DFT results

HSE predicts that HfTiN2Se (space group C2/m) (remark: doubtful) has a computed bandgap energy of 0.4 eV.

vdW-DF-C09 predicts that YWN3 (space group Ama2) has a computed bandgap energy of 1.4 eV.

optB88-vdW predicts that VFe4Pt5 (space group P4/mmm) has a computed bandgap energy of 0.0 eV.

r2SCAN+SOC predicts that TiCuAgF8 (space group P3m1) has a computed bandgap energy of 0.0 eV.

HSE gives a (10-10) surface slab of Y3PSe2 (approximately 14 Å thick, {211} in cubic notation) a computed bandgap energy of 0.0 eV.

mBEEF predicts that BaC2 (space group C2/c) has a computed bandgap energy of 2.7 eV.

GGA-PBEsol gives Ca2Ag6Zn (space group P-3m1) a computed bandgap energy of 0.0 eV.

vdW-DF3-opt2 predicts that Li2NbF6 (space group P-31m) has a computed bandgap energy of 0.0 eV.

r²SCAN gives FeRhCoGa (110) (space group F-43m) (d_slab = 6.2 Å) a computed bandgap energy of 0.0 eV.

rev-vdW-DF2 gives ordered MoS1.5Se0.5 (space group P1) a computed bandgap energy of 0.8 eV. As measured, MoS1.5Se0.5 (alloy, P63/mmc) has an optical gap of 1.79 eV (1 layer, photoluminescence).

HISS gives Fe7GaAl4 (10-10) (space group P-3m1) (d_slab = 7.0 Å) a computed bandgap energy of 0.0 eV.

HISS gives LaTa2Fe3 (110) (space group P4/mmm) (d_slab = 8.6 Å) a computed bandgap energy of 0.0 eV.

HISS predicts that TiNiAl2 (11-20) (space group P3m1) (d_slab = 9.8 Å) has a computed bandgap energy of 0.0 eV.

HISS+SOC gives a sheet of Cd2SnBr6 (space group C2/m) (2 layers) a computed bandgap energy of 3.7 eV.

HSE predicts that a (110) film of YbIr (about 12 Å thick, with Pd for the outermost Ir) has a computed bandgap energy of 0.0 eV.

HSE06+D3 predicts that a 2D sheet of Hf3SnSe8 (space group P2/m) (1-layer-thick film) has a computed bandgap energy of 0.6 eV.